Calculated properties

* gallium aluminum nitride GaAl3N4 [P-43m], at 16 GPa: GW (G0W0 from PBE) calculated smallest direct gap 4.893 eV [experiment: Al0.75Ga0.25N (alloy, wurtzite, P63mc): band gap 5.25 eV (film, 300 K, deep-UV photoluminescence)]
* fluorite-type SrCl2, (001) in-plane biaxial strain of +1%: HSE06+D3(BJ)-ATM calculated smallest direct gap 6.748 eV [experiment: unstrained SrCl2 (Fm-3m): band gap 7.5 eV]
* InAlPSb [R3m], (0001) in-plane biaxial strain of -2%: r²SCAN energy relative to the unstrained cell 9.478 meV/atom, mean in-plane stress, positive in tension -2.837 GPa
* gallium aluminum nitride GaAlN2 [P3m1], (0001) in-plane biaxial strain of +1%: HSE06@PBE (remark: doubtful: the step to a band edge, which was taken from another method's bands, may not hold here) calculated band gap 3.88 eV
* lithium vanadium arsenide Li7VAs4 [C2/c], [100], [010] shear strain component = +1.2%: GGA-PBE calculated smallest direct gap 1.030 eV
* barium antimonide Ba2Sb [I4/mmm]: GGA-PBEsol bulk modulus 25 GPa
* hafnium zirconium titanium oxide Hf2ZrTiO8 [I-42m], [100] axis strained uniaxially by -0.8%: GGA-PBE volume 11.1 Å³ per atom
* Cd3SiGe2N6 [C2/m]: r²SCAN density 7.692 g/cm³, mean distance to the nearest neighbour 2.084 Å, lattice constant a 5.192 Å, lattice constant b 8.994 Å, lattice constant c 5.764 Å, β of the conventional cell 107.5 °